Simulation summary

Cd4ZnTe5 in Imm2 by Stillinger-Weber (force field) → V/N 33 A^3/atom
InSb (indium(III) antimonide) in Pmmn, #59, -2.25% uniaxial strain along [100] by GGA-PBE → V/N 28 A^3/atom; vs measured: unstrained InSb (F-43m): volume = 34.12 Å³/atom (diffraction)